{"compound": "EuCo2Si2", "space_group": "I4/mmm", "method": "SevenNet-l3i5 (machine-learned potential)", "volume per atom [Å^3/atom]": 15.5}
{"compound": "Li3Hg2In3S8", "space_group": "P-4", "method": "HSE", "volume per atom [Å^3/atom]": 23.6}
{"compound": "dehydroxylated pyrophyllite (Al2Si4O11)", "space_group": "P-1", "measured": "volume = 13.02 Å³/atom (diffraction)", "method": "SevenNet-l3i5+D3(BJ) (machine-learned potential)", "volume per atom [Å^3/atom]": 13.1}
{"compound": "Mo2RhNi", "space_group": "P4/mmm", "method": "GGA-PBEsol", "volume per atom [Å^3/atom]": 13.5}
{"compound": "MgIr2", "space_group": "P63/mmc", "measured": "volume = 16.17 Å³/atom (diffraction)", "method": "GGA-PBEsol", "volume per atom [Å^3/atom]": 16.0}
{"compound": "Y2Au2Zn3", "space_group": "C2/m", "method": "PET-MAD-S 1.6 (machine-learned potential)", "volume per atom [Å^3/atom]": 19.6}
{"compound": "Bi2S2Te", "space_group": "R-3m", "method": "MACE-MPA-0+D3(BJ) (machine-learned potential)", "volume per atom [Å^3/atom]": 28.6}
{"compound": "AuO", "space_group": "C2/c", "method": "MACE-MPA-0 (machine-learned potential)", "volume per atom [Å^3/atom]": 16.8}
{"compound": "NaGaSi", "space_group": "P63/mmc", "method": "GGA-PBEsol", "volume per atom [Å^3/atom]": 22.3}
{"compound": "Fe2CoNi2", "space_group": "R-3m", "method": "PET-OMat-S (machine-learned potential)", "volume per atom [Å^3/atom]": 11.1}
{"compound": "AgNi4Sn", "space_group": "F-43m", "method": "GGA-PBEsol", "volume per atom [Å^3/atom]": 12.9}
{"compound": "Ti2VAu", "space_group": "Ama2", "method": "GGA-PBEsol", "volume per atom [Å^3/atom]": 15.2}
{"compound": "Pd5Pt3Te12", "space_group": "Pm", "method": "GGA-PBEsol", "volume per atom [Å^3/atom]": 23.2}
{"compound": "NbSn2", "space_group": "I4/mmm", "measured": "NbSn2 (Fddd): volume = 22.12 Å³/atom (diffraction)", "method": "PET-OMat-S (machine-learned potential)", "volume per atom [Å^3/atom]": 21.1}
{"compound": "CoNiCu3", "space_group": "R3m", "method": "MACE-MPA-0 (machine-learned potential)", "volume per atom [Å^3/atom]": 11.5}
{"compound": "TaW3Mo4", "space_group": "P2/m", "method": "GGA-PBEsol", "volume per atom [Å^3/atom]": 15.7}
{"compound": "Ba3STeSe", "space_group": "P2/m", "method": "r²SCAN", "volume per atom [Å^3/atom]": 37.8}
{"compound": "Ca2PdPtIn12", "space_group": "I4/mmm", "method": "PET-OMat-S (machine-learned potential)", "volume per atom [Å^3/atom]": 26.3}
{"compound": "Ca2GeS4", "space_group": "Fddd", "method": "HSE", "volume per atom [Å^3/atom]": 25.1}
{"compound": "LiNbRhIn", "space_group": "F-43m", "method": "GGA-PBEsol", "volume per atom [Å^3/atom]": 15.4}
{"compound": "TbIr2B2", "space_group": "Fddd", "method": "MACE-MPA-0 (machine-learned potential)", "volume per atom [Å^3/atom]": 14.8}
{"compound": "GaAl2PSb2", "space_group": "Imm2", "method": "HSE", "volume per atom [Å^3/atom]": 26.0}
{"compound": "Cd3PbS4", "space_group": "Pm-3m", "method": "r²SCAN+rVV10", "volume per atom [Å^3/atom]": 21.6}
{"compound": "BiSb3Se6", "space_group": "P21/m", "method": "r²SCAN", "volume per atom [Å^3/atom]": 29.7}